Computed values

According to optB88-vdW, a neutral tungsten vacancy defect (Vac_W) (next to 2 Mo and 6 W) in cubic ordered W₀.₈₇₅Mo₀.₁₂₅ in Im3̄m, No. 229 (32-atom cell, Mo-rich) (remark: doubtful: it includes the strain energy of another functional's geometry) has a defect formation energy of 3.05 eV. At the HSE06 level, monoclinic zirconium molybdenum nitride Zr₂MoN₃ in C2/m, No. 12 shows a calculated bandgap of 0.00 eV. According to r2SCAN, the (112̄0) face of trigonal MnO₆SrTe in P312, No. 149 (7.6 Å film) has a largest local magnetic moment (spin contribution) of 2.616 Bohr magnetons. At the r2SCAN level, aluminum incorporated on the titanium sublattice (Al_Ti) in hexagonal titanium(II) sulfide (TiS) in P6̄m2, No. 187 (1 in 18) shows an a of 3.265 Å, a cell parameter along the c axis of 3.220 Å, a ⟨d⟩ from the doped site to its 6 NNs of 2.493 Å and a change in average atomic volume of 0.230 %. At the r2SCAN level, tetragonal BaO₁₂Sn₄SrTi₂ in I4mm, No. 107 shows an orientationally averaged effective hole mass (harmonic average) of 0.917 m_0. According to WC, germanium incorporated on the silicon sublattice (Ge_Si) (site 1 of 2) in trigonal C₅NbSi₂Ti₂ in P3m1, No. 156 (1 in 8) (remark: doubtful: it includes the strain energy of another functional's geometry) has a ΔE_sub of 1.29 eV. According to rev-vdW-DF2, tantalum incorporated on the titanium sublattice (Ta_Ti) (site 2 of 3) in monoclinic MgTi₅Ni₆ intermetallic in C2/m, No. 12 (1 in 10) (remark: doubtful: it includes the strain energy of another functional's geometry) has a ΔE_sub of 0.61 eV. At the SCAN+rVV10 level, sulfur incorporated on the oxygen sublattice (S_O) (site 2 of 5) in monoclinic yttrium vanadium oxide Y₂VO₅ in C2/c, No. 15 (1 in 20) shows a calculated energy of the lowest unoccupied state relative to the highest occupied state of 0.530 eV. At the HSE06 level, the (100) surface of Sr2Ti2As2OF2 in I4/mmm (8.0 Å film) shows a calculated bandgap of 0.33 eV. According to r2SCAN+rVV10+SOC, a neutral Al vacancy in MgHfAl2 in P4/mmm (32-atom cell, from the pure elements) (remark: doubtful) has a defect formation energy of 2.05 eV. At the PBEsol level, the (110) face of tetragonal MnRh₅In₄ intermetallic in P4/mmm, No. 123 (4.5 Å film) shows a vacuum work function of 4.61 eV. At the PBEsol level, germanium incorporated on the silicon sublattice (Ge_Si) in CrB-type yttrium monosilicide in Cmcm, No. 63 (1 in 16) shows an electronic density of states near the Fermi level (within about 0.4 eV) of 0.540 states/eV per atom. According to HSE06, rhombohedral gadolinium indium oxide Gd₃InO₆ in R3̄, No. 148 has a calculated maximum gap around the Fermi energy of 4.831 eV, a calculated energy of the lowest unoccupied state relative to the highest occupied state of 4.831 eV and a largest local magnetic moment (spin contribution) of 6.926 Bohr magnetons. At the PBEsol level, silver incorporated on the platinum sublattice (Ag_Pt) (11-fold site) in tetragonal platinum zinc silicide Pt₇ZnSi₂ in I4/mmm, No. 139 (1 in 21) (remark: doubtful: it relaxed to a cell whose proportions differ from the given one's by over 8%) shows a ΔE_sub of 0.71 eV. At the HSE06 level, a neutral zinc vacancy defect (Vac_Zn) in rhombohedral zinc cyanamide (ZnCN₂) in R3̄m, No. 166 (32-atom cell) (remark: doubtful: the run may have ended in a false, metastable or unconverged electronic or spin state) shows a calculated maximum gap around the Fermi energy of 3.253 eV and a calculated energy of the lowest unoccupied state relative to the highest occupied state of 0.000 eV. In experiments on undoped ZnCN2 (I-42d), the band gap is 4.32 eV (indirect gap). According to MACE-MPA-0 (machine-learned potential), cobalt incorporated on the silicon sublattice (Co_Si) in hexagonal tungsten disilicide (1 in 18) has a ΔE_sub of 0.08 eV. According to PBEsol, GdYPd6In in P3m1 has an electronic density of states near the Fermi level (within about 0.4 eV) of 0.412 states/eV per atom, a spin polarization P close to the Fermi level of -8.17 %, a GH of 23.08 GPa, a VRH Young's modulus of 65.18 GPa, a Γ-point frequency of the computational cell's topmost phonon branch of 263.7 cm^-1 and a largest local magnetic moment (spin contribution) of 6.974 Bohr magnetons. According to mBEEF, the (010) surface of Sc3NiCu2 in Cmmm (6.7 Å film) has an electronic density of states near the Fermi level (within about 0.2 eV) of 0.813 states/eV per atom. At the rVV10 level, a 2D form of monoclinic thallium hafnium selenide Tl₂HfSe₃ in P2₁/m, No. 11 (1 layer) shows an orientationally averaged effective hole mass (harmonic average) of 0.434 m_0. According to AM05, trigonal vanadium molybdenum phosphide VMoP₂ in P3̄m1, No. 164 (remark: doubtful: it includes the strain energy of another functional's geometry) has a formation energy per atom of -0.83 eV atom⁻¹. According to OFR2, monoclinic NbS₂Se₂W in Cm, No. 8 has an electronic density of states near the Fermi level (within about 0.4 eV) of 0.425 states/eV per atom. At the r2SCAN level, a neutral scandium vacancy defect (Vac_Sc) (4-fold site) in orthorhombic scandium sulfide Sc₄S₃ in Cmmm, No. 65 (28-atom cell) shows an electronic density of states near the Fermi level (within about 0.4 eV) of 0.525 states/eV per atom. At the HSE06 level, the (001) face of orthorhombic NbVMo₃ intermetallic in Cmcm, No. 63 (4.4 Å film) (remark: doubtful: it includes the strain energy of another functional's geometry) shows a γ_surf of 2.96 J m-2. According to HSE06, monoclinic CN₂O₃Ti₆ in C2/m, No. 12 has an electronic density of states near the Fermi level (within about 0.4 eV) of 0.322 states/eV per atom. At the HSE06 level, angelellite (As₂Fe₄O₁₁) in P1̄, No. 2 (remark: not the ground state) shows a calculated maximum gap around the Fermi energy of 2.481 eV, a calculated energy of the lowest unoccupied state relative to the highest occupied state of 2.481 eV and a largest local magnetic moment (spin contribution) of 4.157 Bohr magnetons. Measurements on it find an ordered moment of 3.34 μB (for Fe, neutron powder diffraction). At the LDA level, a (100)-oriented film of iridium dioxide (IrO₂) (about 9 Å thick, with Se for the outermost O) shows a vacuum work function of 5.34 eV. According to PBEsol, cadmium incorporated on the cobalt sublattice (Cd_Co) in tetragonal cobalt zirconium silicide Co₂ZrSi₂ in I4/mmm, No. 139 (10% Cd) has an electronic density of states near the Fermi level (within about 0.4 eV) of 0.622 states/eV per atom. At the SOGGA level, rhombohedral B₆C₃LaPu₂ in R3̄m, No. 166 (remark: not the ground state) shows an atomic volume of 11.2 Å3/atom. According to r2SCAN+D3(BJ), the (112̄0) face of hexagonal lutetium oxyselenide (Lu₂O₂Se) in P6₃/mmc, No. 194 (3.7 Å film) has an E_vac − E_VBM of 6.05 eV. At the SOGGA level, the (112̄0) face of trigonal Pt₂NiAgAl₆ intermetallic in P3m1, No. 156 (6.3 Å film) shows an electronic density of states near the Fermi level (within about 0.2 eV) of 0.402 states/eV per atom. According to PBEsol, the (0001) face of hexagonal BaAu₃Bi₃ intermetallic in P6₃/m, No. 176 (9.6 Å film) has a calculated bandgap of 0.00 eV. At the r2SCAN level, beryllium incorporated on the palladium sublattice (Be_Pd) in delta-Al₃Pd₂ (1 in 18) shows an electronic density of states near the Fermi level (within about 0.4 eV) of 0.217 states/eV per atom.